Simulation summary

PtSnZr$_{2}$S$_{8}$ (space group C2/m), -1.2% (100) biaxial strain by GGA-PBE => theoretical band-gap energy 0.56 eV
BaZrGe2 (space group Pmn21), +2% uniaxial strain along [010] by DFT-LDA => theoretical band-gap energy 0.00 eV
In2AlPAs2 (space group Cm), at 4 GPa by GW (G0W0 from PBEsol) => theoretical band-gap energy 1.42 eV
Nb7CrN8 (space group P-3m1), on the lattice of Mo7CrN8 by GGA-PBE => theoretical band-gap energy 0.00 eV
In2CS (space group P3m1), +2% biaxial strain in the (0001) plane, other dimensions held by HSE => theoretical band-gap energy 0.40 eV
Si4GeC3 (space group Cm) by revPBE => theoretical band-gap energy 0.00 eV
SnSiGe2 (space group Cm), +1% biaxial strain in the (001) plane by PBE0 => theoretical band-gap energy 1.27 eV
cubic SrF2 (space group Fm-3m), +2% biaxial strain in the (110) plane by GW (G0W0 from PBE) => theoretical band-gap energy 10.03 eV
AlN (space group Fm-3m), at 3 GPa by HSE => theoretical band-gap energy 5.93 eV; vs measured: AlN (phase not stated) at ambient pressure: band gap 6.2 eV (298 K, second group's measurement, ±0.1 eV, optical absorption)
GaTe (space group R3m) by GW (G0W0 from PBEsol) => theoretical band-gap energy 0.78 eV; vs measured: GaTe (layered, C2/m): band gap 1.66 eV (300 K)
ZrS$_{2}$ (space group I4$_{1}$/amd) by GGA-PBE => theoretical band-gap energy 0.40 eV; vs measured: ZrS2 (P-3m1): band gap 1.78 eV (single crystal, optical absorption)
Sr$_{3}$PCl$_{3}$ (space group Pm$\bar{3}$m), with the lattice vectors of Ca$_{3}$PCl$_{3}$ by PBE0 => theoretical band-gap energy 2.49 eV
AlGaInN$_{3}$ (space group Imm2), +3.6% (001) biaxial strain, out-of-plane dimension fixed by HSE06@PBE => theoretical band-gap energy 1.94 eV
SnNbS$_{4}$ (space group P2/m), under uniaxial strain of -2.25% in the [010] direction by GGA-PBEsol => theoretical band-gap energy 0.00 eV
GaAlSb2 (space group Cm), +2.25% shear strain between [100] and [010] by HSE06@PBE => theoretical band-gap energy 1.00 eV
ZrGe$_{2}$SiO$_{8}$ (space group Imm2), pressurized to 4 GPa by DFT-LDA => theoretical band-gap energy 2.31 eV